Simulation summary

amorphous oxide of Ga and Zn in the atomic ratio 1:2, O atom (bonded to 1 Ga and 3 Zn; 3.10 Å from the defect) at an O vacancy holding one H (charge +1; as H on metal; the missing O was bonded to 2 Ga and 1 Zn; nearest metals Ga at 1.7 Å, Zn at 2.9 Å, Ga at 3.0 Å, Zn at 3.4 Å and Zn at 3.4 Å); r2SCAN (remark: such values missed their lab check; a learned potential made the glass); NQCC C_Q for ¹⁷O: 2.64 MHz; asymmetry parameter η of the electric field gradient tensor: 0.37
Al-terminated θ-CuAl2(110) with 8.0 F atoms per nm², deposited at random and annealed, mean of 2 samples, cut with its top layer 1.35 Å above the next (Al) layer, termination variant 1, 163 Å² surface cell; LAK + Boltzmann transport (remark: the same calculation in r2SCAN missed its lab check on pure metals); fraction of drift momentum lost in surface scattering, 1 - p (0 if specular): 0.707; Δρ·d per surface, thick-film limit, averaged over current directions: 9.50 μΩ cm nm; Δρ·d per surface, thick-film limit, I ∥ [001]: 8.63 μΩ cm nm; Δρ·d per surface, thick-film limit, I ∥ [1-10]: 10.37 μΩ cm nm
epitaxial Zr film lattice-matched in plane to bare Ti-terminated TiN(111); PBEsol (remark: the same calculation in r2SCAN+rVV10 missed its lab check on wetting; the slab's magnetism may be an artefact); formation energy per atom of monolayer 3 relative to the unstrained bulk metal: 0.05 eV
NiAs-type CuSn; r2SCAN; unit cell dimension a: 4.1367 Å; unit-cell parameter c: 5.0155 Å [experiment: a = 4.19, c = 5.086 Å (diffraction)]
gas-phase reaction [IrCl(PF3)2]2 → 2 IrCl(PF3)2; PBE0-D3(BJ) (remark: not checked against measurements); dissociation enthalpy (T = 298 K): 203.9 kJ/mol; entropy of reaction at 298 K and 1 bar: 197 J/(mol K)
gas-phase dissociative ionization e⁻ + Zr(OMe)3 → Zr(OMe)2⁺ + OCH3 + 2 e⁻; B2GP-PLYP-D3(BJ)//ωB97X-D3(BJ) (remark: not checked against measurements); minimum energy thermochemically required for the reaction at 0 K: 10.93 eV
Cu2O(100) with 5.6 bridging OH per nm² (a model of copper's native oxide), reaction O-H* + Ru(C6H6)(chd) → O-Ru(C6H6)(chd·H)* (Ru(C6H6)(chd) = (benzene)(1,3-cyclohexadiene)ruthenium), 1.43 nm² cell; optB88-vdW//r²SCAN+rVV10 (remark: r2SCAN+rVV10 missed its lab check on barriers; a lower path may exist); ETS − EIS, with the adsorbed state as initial state (IS): 1.31 eV; ΔE‡ relative to the separated reactants: 0.34 eV
AlH3* on Al/Ni-terminated NiAl(110); detailed balance with unit sticking on optB88-vdW//rev-vdW-DF2 (remark: the same calculation in rev-vdW-DF2 missed its lab check on binding energies); log10 of the desorption rate constant in s⁻¹ at 200 °C: -4.1; log10 of the desorption rate constant in s⁻¹ at 300 °C: -0.6; log10 of the desorption rate constant in s⁻¹ at 400 °C: 1.9
e + HO2 → O + OH+ + 2e (dissociative ionization, gas phase), parent molecule: hydroperoxyl radical; ωB97M-V//ωB97X-D3(BJ) (remark: not checked against measurements); minimum energy thermochemically required for the reaction at 0 K: 15.85 eV
elementary step Si3H8* + * → SiH3SiH2SiH2* + H* on tetragonal MoSi2(112) with Si termination; harmonic transition-state theory on r²SCAN+rVV10//rev-vdW-DF2 (remark: the same calculation in rev-vdW-DF2 missed its lab check on barriers); lg(k_fwd/s⁻¹) at 200 °C: 9.0; lg(k_fwd/s⁻¹) at 300 °C: 9.4; lg(k_fwd/s⁻¹) at 400 °C: 9.8; log10 kb (s⁻¹ per site, unit coverages) at 300 °C: -1.3; log10 of the reaction probability per incident gas molecule at 300 °C: -2.7
monoclinic zirconium dioxide, N(O)–H(i) pair, charge +1, spin 1/2, on the O site with 3 Zr at a mean 2.09 Å, about C1 symmetry, nucleus: O with 3 Zr at 2.05 to 2.20 Å, 2.64 Å from the atom with the most spin; r²SCAN on HSE06 geometries (remark: this charge is never the stable one; in a test radical the isotropic part was over 25% off the all-electron value); isotropic ¹⁷O hyperfine constant A_iso: -21.6 MHz; anisotropic ¹⁷O hyperfine coupling constant b (A∥ = a + 2b): -11.8 MHz
amorphous oxide of In and Zn in the atomic ratio 5:1, O atom (bonded to 3 In and 1 Zn; 2.50 Å from the defect) at an O vacancy (charge +2; the missing O was bonded to 4 In; nearest metals In at 2.1 Å, In at 2.2 Å, In at 2.3 Å, In at 2.3 Å and In at 3.4 Å); r2SCAN (remark: not checked against measurements; a learned potential made the glass; includes a lasting rearrangement of the glass; without the cell's charged background, about 0.2 eV higher per unit of positive charge; with the core hole its sign may differ); O 1s XPS binding energy shift (initial-state approximation) referenced to the mean of all O sites in the defect-free film: 0.04 eV; initial-state chemical shift of the O 1s XPS binding energy from the same atom's defect-free value: 0.25 eV